DFT results

PET-OMAD-S (machine-learned potential) predicts that AlIn4N3P2 [Cm] has a B0 of 103 GPa.

SevenNet-l3i5 (machine-learned potential) gives GaN4ScY2 [Cmmm] a B0 of 163 GPa.

PBEsol predicts that Ba4NiAu [C2/m] has a B0 of 13 GPa.

PET-OMat-S (machine-learned potential) gives Pd9Pb2Ge [P-3m1] a B0 of 134 GPa.

PBEsol gives Al2As2Ca [R-3m] a B0 of 62 GPa.

PBEsol predicts that CGaMoV [P-3m1] has a B0 of 195 GPa.

SevenNet-0 (machine-learned potential) predicts that Co5Ir4Ni [P4/mmm] has a B0 of 226 GPa.

rev-vdW-DF2 predicts that Pb5Sn3 [P4/mmm] has a B0 of 39 GPa.

PBEsol gives CsKPbZn [Ama2] a B0 of 13 GPa.

HSE06 predicts that AsO2Ti3 [P-3m1] has a B0 of 195 GPa.

rigid-ion Morse (force field) predicts that O4SiSr2 [I4/mmm] has a B0 of 132 GPa.

SevenNet-0 (machine-learned potential) gives CoMnPtV [Pmmm] (remark: doubtful: it relaxed to a cell whose proportions differ from the given one's by over 8%) a B0 of 159 GPa.

PET-OMAD-S (machine-learned potential) predicts that Al3As6BGa2 [Cm] has a B0 of 72 GPa.

r2SCAN+D3(BJ) gives ClScSe [Pmmn] (cell parameters taken from ScSCl) a B0 of 49 GPa.

PBEsol gives Si2V [I4/mmm] a B0 of 185 GPa. As measured, Si2V (P6222) has a bulk modulus of 167.2 GPa (single crystal, Hill average of measured single-crystal elastic constants).

r²SCAN predicts that AlNbO4 [P2/c] has a B0 of 221 GPa.

PET-OMat-S (machine-learned potential) gives Fe5Mn2Pt [P4mm] a B0 of 117 GPa.

MACE-MPA-0 (machine-learned potential) predicts that Ge6HfNi6 [P6/mmm] has a B0 of 150 GPa.

HSE06 gives SrZn2O3 [Immm] a B0 of 130 GPa.

r²SCAN predicts that CoFeSi [P63/mmc] (remark: doubtful) has a B0 of 204 GPa.

PBEsol predicts that InMnNb6 [Pm-3] has a B0 of 189 GPa.

SevenNet-l3i5 (machine-learned potential) predicts that Ca2SiSe4 [Cmmm] has a B0 of 42 GPa.

MACE-MPA-0+D3(BJ) (machine-learned potential) predicts that InO3Sc [Pmn21] has a B0 of 158 GPa.

MACE-MPA-0 (machine-learned potential) gives Cu2MnSn [I4/mmm] (remark: not the ground state) a B0 of 96 GPa.

MACE-MPA-0 (machine-learned potential) predicts that Bi2K2Rb2Sn [R-3m] has a B0 of 11 GPa.

PBEsol gives CuMo8 [I4/mmm] (cell parameters taken from TiMo8) a B0 of 236 GPa.

CHGNet 0.3.0 (machine-learned potential) gives Ba2NiO6U [Fm-3m] a B0 of 113 GPa.

PBEsol gives Mn2WZn [P4/mmm] a B0 of 214 GPa.

MACE-MPA-0 (machine-learned potential) predicts that Pb6STe5 [C2/m] has a B0 of 39 GPa.

r²SCAN predicts that Al5CdSr4 [Amm2] has a B0 of 33 GPa.

PET-OMat-S (machine-learned potential) gives Al3Y2 [Cmcm] (cell parameters taken from Y2Ga3) a B0 of 73 GPa.

PET-OMat-S (machine-learned potential) gives AgCu2PTe4 [Aem2] a B0 of 47 GPa.